According to GGA-PBE, rock-salt ZrN [Fm-3m] has a volume of 12 Å³/atom. Measurements on it find a volume of 11.99 Å³/atom (diffraction).
According to SevenNet-0 (machine-learned potential), In<sub>2</sub>AlAsSb<sub>2</sub> [Imm2] has a volume of 32 Å³/atom.
At the GGA-PBEsol level, InCuO [Cmme] shows a volume of 17 Å³/atom.
According to GGA-PBEsol, fluorite CdF<sub>2</sub> (-1.5% uniaxial strain along [110]) has a volume of 13 Å³/atom. As measured, unstrained CdF2 (Fm-3m) has a volume of 13.03 Å³/atom (diffraction).
At the PET-OMAD-S (machine-learned potential) level, CsCl-type RuSi shows a volume of 12 Å³/atom.
According to GGA-PBE, MgZn<sub>2</sub>O<sub>3</sub> [Cm] (+2% uniaxial strain along [010]) has a volume of 12 Å³/atom.
At the SevenNet-l3i5 (machine-learned potential) level, Zr<sub>5</sub>SiSn<sub>3</sub> [P6<sub>3</sub>/mcm] shows a volume of 21 Å³/atom.
According to LDA, YSc<sub>2</sub>GaN<sub>4</sub> [P4/mmm] has a volume of 11 Å³/atom.
At the GGA-PBEsol level, Sn2GeTe3 [P-3m1] shows a volume of 29 Å³/atom.
At the GGA-PBEsol level, YScSi<sub>2</sub>O<sub>7</sub> [C2] (+0.8% biaxial strain in the (100) plane) shows a volume of 12 Å³/atom.
According to Stillinger-Weber (force field), wurtzite CdTe has a volume of 34 Å³/atom. As measured, CdTe (F-43m) has a volume of 34.01 Å³/atom (diffraction).
According to PBE+D3(BJ), ReSSe [P6<sub>3</sub>mc] (at 2 GPa) has a volume of 17 Å³/atom.
At the PET-OMAD-S+D3(BJ) (machine-learned potential) level, MgCdPI [P3m1] shows a volume of 29 Å³/atom.
According to PET-OMat-S (machine-learned potential), Pb<sub>4</sub>SnSe<sub>5</sub> [I4/mmm] (+1.5% biaxial strain in the (001) plane) has a volume of 30 Å³/atom.
At the GGA-PBEsol level, Ti<sub>3</sub>CN<sub>2</sub> [C2/m] (Immm order) shows a volume of 9 Å³/atom.
According to MACE-MPA-0+D3(BJ) (machine-learned potential), MoW<sub>3</sub>S<sub>8</sub> [Imm2] (-1.6% biaxial strain in the (001) plane) has a volume of 17 Å³/atom.